YAl2 [P6/mmm]
functional: vdW-DF3-opt2
electronic density of states near the Fermi level (within about 0.2 eV): 0.417 states/eV per atom
Fermi-surface average of vF: 5.760 10⁵ m/s

HfZr2SnO8 [P-42m]
functional: DFT (PBEsol)
theoretical Eg: 3.88 eV

InGa4P5 [Imm2]
functional: DFT (PBEsol)
directionally averaged hole effective mass (harmonic mean): 0.219 m_0
modulus of rigidity (Hill average): 47.60 GPa
VRH Young's modulus: 119.3 GPa
highest Gamma-point phonon wavenumber of the calculated cell: 377.0 1/cm
Voigt-Reuss-Hill Poisson ratio ν_VRH: 0.253
calculated Vickers hardness (empirical relation): 7.188 GPa

CoGa2Al6 [P-62m]
functional: DFT (PBEsol)
C33: 109.6 GPa
C44: 45.01 GPa
Voigt-Reuss-Hill Poisson ratio ν_VRH: 0.274
longitudinal sound velocity vl (polycrystalline): 5.976 km s⁻¹
isotropic aggregate VS: 3.336 km s⁻¹
Debye temperature (elastic): 442.9 K

Sr2CaO3 [P-3m1]
functional: PET-OMAD-S (machine-learned potential)
C44: 64.49 GPa
Voigt-Reuss-Hill Poisson ratio ν_VRH: 0.239
longitudinal sound velocity vl (polycrystalline): 6.150 km s⁻¹
isotropic aggregate VS: 3.603 km s⁻¹
Debye temperature (elastic): 475.1 K

In2Al2PAs3 [P-4m2], +1% biaxial strain in the (110) plane
functional: hybrid DFT (HSE06)
theoretical Eg: 1.53 eV

Hg2AsI2 [P-1], at 6 GPa
functional: r²SCAN+D3(BJ)
remark: without LO-TO splitting
highest optical phonon frequency at Γ: 264 1/cm

2H-MoTe2 [P63/mmc], -0.5% uniaxial strain along [11-20]
functional: r²SCAN+rVV10
V/N: 25.7 Å^3/atom
expt.: unstrained MoTe2 (P63/mmc): volume = 24.96 Å³/atom (diffraction)

TiGaSi [Cmcm], at 12 GPa
functional: SCAN+rVV10
theoretical Eg: 0.00 eV

AuSn2 [R-3m]
functional: optB88-vdW
V/N: 27.2 Å^3/atom
expt.: AuSn2 (Pbca): volume = 23.88 Å³/atom (diffraction)

HfS2 [Pca21]
functional: hybrid DFT (HSE06)
remark: without LO-TO splitting
highest optical phonon frequency at Γ: 385 1/cm
expt.: HfS2 (P-3m1): highest zone-centre phonon = 338 cm⁻¹ (Raman at room temperature)

FrNa3I4 [Cmmm]
functional: DFT (r2SCAN)
CBM effective mass: 0.32 m_0

TiCu2Sb [P4/mmm]
functional: HISS
V/N: 15.3 Å^3/atom

LaNiCuGa [R3m]
functional: SevenNet-0 (machine-learned potential)
lowest zone-centre optic mode frequency (negative when imaginary): 69.90 1/cm

Li2InBiTe4 [P2/m]
functional: hybrid DFT (HSE06)
theoretical direct gap Eg,dir: 0.696 eV

BaCu2Ga [R-3m]
functional: DFT (PBEsol)
phonon-limited basal-plane resistivity at 300 K: 17.05 μΩ·cm
ρph(300 K) along c: 103.3 μΩ·cm
dimensionless electron–phonon coupling λel-ph: 0.532
electron MFP at 300 K: 5.933 nm